Sc2TiCu3 (No. 65) (in the Sc2TiPd3 lattice) was studied in HSE03, where its computed energy band gap equals 0.00 eV.
Within mBJ, scandium phosphate (ScPO4) (No. 65) is found to have a computed energy band gap of 2.90 eV. In experiments on ScPO4 (I41/amd), the optical gap is 7.0 eV (single crystal, excitonic).
Within HSE06, BaCuZnGa (R3m) is found to have a computed energy band gap of 0.00 eV.
PtPd2 (No. 164) was studied in HISS+SOC, where its computed energy band gap equals 0.00 eV.
K2CdCl4 (C2/m) was studied in LAK, where its computed energy band gap equals 4.45 eV.
CaZn2PI3 (No. 6) was studied in evGW0@r2SCAN, where its computed energy band gap equals 4.04 eV.
Within HSE06+D3(BJ), TaWSe3Te (No. 156) (shear strain of +3% between the [0001] and [1-100] directions) is found to have a computed energy band gap of 0.00 eV.
Within AK13, GeSi5 (No. 119) (uniaxially strained by -2.4% along [001], zero transverse strain) is found to have a computed energy band gap of 1.19 eV.
Within mBEEF, Pb2ZnS3 (No. 71) (in the Pb2CdS3 lattice) is found to have a computed energy band gap of 0.63 eV.
ordered Hf0.5Zr1.5GeN (No. 156) (in the HfZr3Sn2N2 lattice) was studied in r2SCAN+rVV10, where its computed energy band gap equals 0.00 eV.
Within r2SCAN, Sr2AgP (No. 166) is found to have a computed energy band gap of 0.79 eV.
TaNbCo3Cu (R3m) (+3% biaxial strain in the (0001) plane, other dimensions held) was studied in HSE06, where its computed energy band gap equals 0.00 eV.
Within HSE06, SnTiO3 (No. 11) (in the PbTiO3 lattice) is found to have a computed energy band gap of 3.18 eV. Experiment gives unstrained SnTiO3 (R-3) a band gap of 1.82 eV (powder, diffuse reflectance).
AgBiOSe (P4/nmm) (+3% biaxial strain in the (110) plane, other dimensions held) was studied in HSE06, where its computed energy band gap equals 0.94 eV. Experiment gives unstrained AgBiOSe (P4/nmm) a band gap of 0.96 eV (powder, optical characterization).
Within PBE0, CdAsO2Cl (P21/m) is found to have a computed energy band gap of 4.46 eV.
Within PBEsol, RbPN2 (No. 227) is found to have a computed energy band gap of 2.77 eV.